NbWS3Se [C2/m], +1.5% biaxial strain in the (100) plane; PBE+D3(BJ); strain-induced change in total energy 5.601 meV per atom; average in-plane stress (tensile positive) 3.400 GPa
cubic Ga4 Mn1 [Im-3m, No. 229], +1.2% biaxial strain in the (001) plane; r2SCAN; calculated energy gap 0.00 eV; vs observed: unstrained Ga4 Mn1 (Im-3m): band gap 0 eV (a metal, no gap)
L11 NiCu [R-3m], at 1.5 GPa; PET-OMat-S (machine-learned potential); lowest ω_opt(Γ) (< 0 if imaginary) 138.8 cm⁻¹
monoclinic ordered Hf0.25Zr0.25Ti0.5O2 [Pm, No. 6]; MACE-MPA-0+D3(BJ) (machine-learned potential); cell volume per atom 19.2 Å³/atom
trigonal Hf1 S4 Sn1 [P3m1, No. 156], +1.5% shear strain between [1-100] and [11-20]; LDA; hole effective mass (harmonic mean over directions) 0.664 mₑ; strain-induced change in total energy 0.855 meV per atom; τ 0.842 GPa
L12 Pt3Sn; PBEsol; lowest ω_opt(Γ) (< 0 if imaginary) 90.79 cm⁻¹
α-germanium nitride; PBE; calculated minimum direct band gap 2.024 eV
orthorhombic Al2 Ga1 N6 Sc3 [Amm2, No. 38]; PBEsol; formation enthalpy -1.43 eV per atom
trigonal Pb1 S1 Se1 Sn1 [P3m1, No. 156]; PBEsol; cell volume per atom 26.7 Å³/atom
rhombohedral Ba1 Br1 N1 Sr1 [R3m, No. 160], +2.4% uniaxial strain along [0001], other dimensions held; HSE06@PBE; calculated minimum direct band gap 2.699 eV
orthorhombic ordered Ga0.75Al0.25P0.75Sb0.25 [Pmm2, No. 25]; r2SCAN; calculated density 4.206 g/cc; avg. NN distance rNN 2.414 angstrom; lattice parameter along the a axis 3.981 angstrom; cell length b 3.983 angstrom; unit-cell parameter c 11.23 angstrom; average of the 4 shortest interatomic distances from the P site 2.391 angstrom
rhombohedral Ca1 F4 Pb1 [R-3m, No. 166], -2% biaxial strain in the (0001) plane; HSE06@PBE; calculated minimum direct band gap 6.146 eV
stannite copper cadmium tin selenide; PET-OMAD-S+D3(BJ) (machine-learned potential); formation enthalpy -0.27 eV per atom
SrZrGe2Si2 [Imm2]; PBE; calculated density 4.879 g/cc; avg. NN distance rNN 2.611 angstrom; lattice parameter along the a axis 3.842 angstrom; cell length b 3.903 angstrom; average of the 16 shortest interatomic distances from the Sr site 3.522 angstrom
orthorhombic cesium lead chloride [Pnma, No. 62]; HSE06@PBE; calculated energy gap 4.12 eV
trigonal ordered W0.5Mo0.5S1.5Te0.5 [P3m1, No. 156], +3% biaxial strain in the (0001) plane; PBE+D3(BJ); strain along the (0001) plane normal -1.036 %
trigonal In2 La1 O6 Y1 [P3m1, No. 156]; PBEsol; formation enthalpy -2.51 eV per atom
cubic neodymium hexaboride [Pm-3m, No. 221]; PBE; density of states at the Fermi energy 0.879 states/eV per atom; degree of spin polarisation around EF 91.56 %; largest on-site spin moment 3.299 μ_B; vs observed: ordered moment 1.74 μB (for Nd, roughly)
A15 trivanadium silicide [Pm-3n, No. 223]; rVV10; electronic DOS in a window of about ±0.2 eV centered on the Fermi energy 1.568 states/eV per atom
InBP2 [P3m1]; PET-MAD-S 1.6 (machine-learned potential); lowest ω_opt(Γ) (< 0 if imaginary) 96.81 cm⁻¹
rhombohedral La1 Mg2 O6 Ta1 [R-3, No. 148], -1% biaxial strain in the (0001) plane; PBEsol; strain-induced change in total energy 2.795 meV per atom; average in-plane stress (tensile positive) -3.299 GPa
spinel MnRh2O4, +2.4% biaxial strain in the (001) plane; PBEsol; largest on-site spin moment 4.201 μ_B; average in-plane stress (tensile positive) 4.875 GPa
rhombohedral zinc germanium nitride [R3m, No. 160], at 15 GPa; PBEsol; lowest ω_opt(Γ) (< 0 if imaginary) 109.9 cm⁻¹
monoclinic Bi1 Li1 O7 V2 [C2, No. 5], +1.6% uniaxial strain along [001]; PBEsol (remark: doubtful); CBM effective mass 1.92 mₑ
cubic Cs1 N6 W2 [Fd-3m, No. 227], at 7.5 GPa; PBE; lattice parameter along the a axis 10.47 angstrom; calculated density 6.774 g/cc; avg. NN distance rNN 2.106 angstrom; shortest W nearest-neighbour distance 1.958 angstrom; largest W–ligand distance in the first coordination shell 1.958 angstrom; (V − V0)/V0 -7.620 %
TiSnAs2Te2 [Imm2]; PBE; electronic DOS in a window of about ±0.2 eV centered on the Fermi energy 0.596 states/eV per atom
orthorhombic Ca1 Hf2 O5 [Cmcm, No. 63], -1.5% biaxial strain in the (001) plane; r²SCAN+rVV10; calculated minimum direct band gap 5.334 eV
rhombohedral vanadium sesquioxide [R-3m, No. 166], +1.6% biaxial strain in the (0001) plane; PBEsol; electronic DOS in a window of about ±0.2 eV centered on the Fermi energy 0.417 states/eV per atom; strain-induced change in total energy 8.883 meV per atom; average in-plane stress (tensile positive) 4.998 GPa
NaLiS2 [P63/mmc]; r2SCAN; hole effective mass (harmonic mean over directions) 0.822 mₑ
tetragonal Ge3 Si2 Sn1 [I-4m2, No. 119], +1.5% biaxial strain in the (001) plane, other dimensions held; PBE (remark: doubtful: the gap is so narrow that the bands may be crossed or inverted); calculated energy gap 0.06 eV
monoclinic ordered Sn0.5Ge0.5 [C2/m, No. 12]; PET-OMat-S (machine-learned potential); Hill shear modulus 17.54 GPa; Hill Young's modulus EH 46.93 GPa
Cd3HgS2Se2 [P3m1]; HSE06; calculated minimum direct band gap 0.938 eV